crystal	symmetry	case	expt.	theory	cell volume per atom [A^3/atom]
Ga4PAs3	R3m	-	-	PET-OMAD-S (machine-learned potential)	22.0
cubic SnTe	-	+1% (110) biaxial strain	unstrained SnTe (Fm-3m): volume 31.55 Å³/atom (diffraction)	DFT (PBEsol)	31.3
ordered In0.5Ga0.5N	#122	-	-	DFT (PBE)	13.8
intermetallic YTiZr2	#156	-1.5% (0001) biaxial strain	-	DFT (PBE)	23.3
wurtzite InAs	#186	-	InAs (F-43m): volume 27.79 Å³/atom (diffraction)	PET-OMat-S (machine-learned potential)	29.7
barium lanthanum tantalum oxide Ba2LaTaO6	#123	-	-	SevenNet-0 (machine-learned potential)	16.9
zirconium platinum silicide ZrPtSi2	#26	under uniaxial strain of +2% in the [010] direction	-	PET-OMAD-S (machine-learned potential)	16.3
ordered Hf0.6Zr0.4N	#12	-	-	SevenNet-l3i5 (machine-learned potential)	11.9
ordered Ga0.5Al0.5As	#156	-	-	PBEsol+D3(BJ)	22.4
ordered HgSe0.8Te0.2	#119	-	-	DFT (PBEsol)	30.1
WSeTe	P63mc	-	-	optB88-vdW	23.6
ordered ZnS0.8Se0.2	#119	-2.4% (001) biaxial strain	-	r2SCAN meta-GGA	19.7
ordered Y2Mg0.5Zn0.5S4	#216	-	-	r2SCAN meta-GGA	24.1
bismuth nitride Bi3N5	#44	-	-	PET-OMat-S (machine-learned potential)	15.5
Fe6PtNi	P4/mmm	-1.5% uniaxial strain along [100]	-	EAM (force field)	11.5
Sn	#225	-	Sn (I41/amd): volume 27.06 Å³/atom (298 K, diffraction)	DFT (PBE)	28.2
ordered Mg0.75Zn0.25O	#65	under uniaxial strain of -2.4% in the [010] direction	-	rigid-ion Morse (force field)	9.3
Mg4STe3	P-4m2	+1.5% biaxial strain in the (001) plane	-	DFT (PBE)	31.4
rhenium osmium boride Re2OsB2	#127	-	-	r2SCAN meta-GGA	11.0
GaZrTaO6	P42nm	at 7.5 GPa	-	SevenNet-0 (machine-learned potential)	11.5
ordered Ga0.5Al0.5Sb	#8	-	-	PET-MAD-S 1.6 (machine-learned potential)	29.2
CuAu-I ordered InGaAs2	P-4m2	-0.75% biaxial strain in the (001) plane	-	vdW-DF-C09	25.9
hafnium tantalum niobium nitride HfTaNb2N4	#10	at 2.5 GPa	-	DFT (PBE)	10.9
ordered Sc0.25In0.25Al0.5N	#82	-1% (001) biaxial strain	-	PET-OMAD-S (machine-learned potential)	12.4
B20 NiSi	#198	-	NiSi (Pnma): volume 12.10 Å³/atom (diffraction)	MACE-MPA-0 (machine-learned potential)	11.2
lead iron hydride Pb2FeH6	#225	-	-	MACE-MPA-0 (machine-learned potential)	10.9
Mo3 Nb1 S6 Se2	#6	-	-	r2SCAN+D3(BJ)	18.8
Br1 P1 Sc2	#123	at 4 GPa	-	rSCAN	17.9
cadmium tin oxide CdSnO2	#129	-	-	PBE+D3(BJ)	16.2
HfMoS4	Cm	-	-	DFT-LDA	18.1
intermetallic ThRh2	#194	at 1.5 GPa	ThRh2 (P63/mmc) at ambient pressure: volume 18.09 Å³/atom (diffraction)	r2SCAN+SOC	18.7
C3 Ge1 Si3 Sn1	#156	at 2 GPa	-	rev-vdW-DF2	14.0